## NiAgCu₂ [P4/mmm]
EAM (force field) results
volume per atom: 13 Å³/atom

## B20 CoSi [P213], at 8 GPa
r2SCAN results
volume per atom: 10 Å³/atom

## AgCrTe₂ [R3m]
LDA results
volume per atom: 25 Å³/atom

## Ruddlesden–Popper Sr₃Ti₂O₇
PET-OMat-S (machine-learned potential) results
volume per atom: 13 Å³/atom
measured: volume 12.92 Å³/atom (diffraction)

## HfSiC₂ [P3m1], +2% [0001] uniaxial strain
r2SCAN results
volume per atom: 13 Å³/atom

## KBiTi₂Se₆ [P4/mmm]
PBE results
volume per atom: 26 Å³/atom

## MgZnO2 [P-4m2], +1.5% biaxial strain in the (001) plane
rigid-ion Morse (force field) results
volume per atom: 12 Å³/atom

## Pb₄S₃Se [Cmmm]
PBEsol results
volume per atom: 26 Å³/atom